Simulation summary

Within DFT-r2SCAN, orthorhombic NaCaVO₄ [Cmcm] is found to have an atomic volume of 13.8 Å³/atom. As measured, NaCaVO4 (Cmcm) has a volume of 13.80 Å³/atom (diffraction). monoclinic K₂MnBr₂F₄ [C2/m] was studied in r2SCAN+U, where its atomic volume equals 21.3 Å³/atom.